wurtzite BeO (P63mc), (10-10) surface, 4.7 Å film by HSE06@PBE → calculated direct band gap 7.062 eV; vs experimental value: bulk BeO (wurtzite, P63mc): band gap = 10.6 eV
zirconium telluride ZrTe5 (Cmcm), neutral Zr self-interstitial, Te-rich limit, 36-atom supercell by r2SCAN+D3(BJ) → energy of formation 3.1 eV
Se2S (C2) by PBE+D3(BJ) → mean bond length at the Se site for 2-fold coordination 2.351 Å, mean bond length at the S site for 2-fold coordination 2.269 Å
rock-salt PbTe (Fm-3m), (001) surface, 9.7 Å film by SCAN → E_vac − E_VBM 4.6 eV; vs experimental value: PbTe (Fm-3m): ionisation energy = 4.9 eV (photoemission threshold)
HfSSe (R3m), two-dimensional (2D) nanosheet, 2 ML by PBE+D3(BJ) (remark: doubtful) → E_vac − E_VBM 6.4 eV
scandium indium aluminum nitride ScInAlN3 (P3m1), N-site O (site 5 of 6), site fraction 1/24 by DFT (PBE) → cell parameter a 3.139 Å, c-axis lattice parameter 15.46 Å, average distance from the impurity site to the 6 nearest atoms 2.269 Å, ΔV_atom/V_atom -0.159 %
barium scandium tantalum oxide Ba2ScTaO6 (P4/mmm), O-site Cl (next to 1 Ta), site fraction 1/24 by HSE06+D3(BJ)-ATM → calculated maximum gap around the Fermi energy 2.192 eV, calculated gap between the highest occupied and lowest unoccupied levels 0.000 eV; vs experimental value: undoped Ba2ScTaO6 (Fm-3m): band gap = 4.66 eV (powder, diffuse reflectance)
TiTa3Al2C2 (P3m1), Ge substituting for C (next to 6 Ta), 1 in 8 by DFT (PBEsol) → electronic density of states near the Fermi level (within about 0.4 eV) 0.375 states/eV per atom
tantalum manganese germanide TaMnGe4 (C2/m) by DFT-LDA → cell parameter a 8.765 Å, b-axis length 3.273 Å, c-axis lattice parameter 6.439 Å, density ρ 10.16 g/cm³, ⟨d_NN⟩ 2.601 Å, β angle of the conventional unit cell 111.4 degrees
ZnCd2S2Se (I-4m2), (100) facet, 6.1 Å thick layer by DFT (PBEsol) → E_vac − E_VBM 5.6 eV
Cu-In compound CuIn2 (C2/m), (010) facet, 3.5 Å thick layer by DFT (PBE) (remark: doubtful) → electronic density of states near the Fermi level (within about 0.2 eV) 0.528 states/eV per atom
Bi5SbSe4Te5 (P3m1) by PBE+D3(BJ) → elastic stiffness coefficient c13 26.69 GPa, elastic stiffness coefficient c33 48.46 GPa, elastic stiffness coefficient c44 32.96 GPa, Poisson's ratio (Voigt–Reuss–Hill average) 0.244
Ni-Cu-Al compound NiCu2Al (F-43m), (110) facet, 6.0 Å thick layer by r2SCAN meta-GGA → work function 4.9 eV
orthorhombic NiGe, (100) facet, 10.8 Å thick layer by DFT (PBE) → work function 4.6 eV
B19 IrW (Pmma) by r2SCAN meta-GGA → electronic density of states near the Fermi level (within about 0.2 eV) 0.596 states/eV per atom, average band velocity magnitude at E_F 5.634 10⁵ m/s
zirconium cobalt bismuth antimonide Zr2Co2BiSb (P-4m2) by DFT (PBEsol) → V/N 19 Å³/atom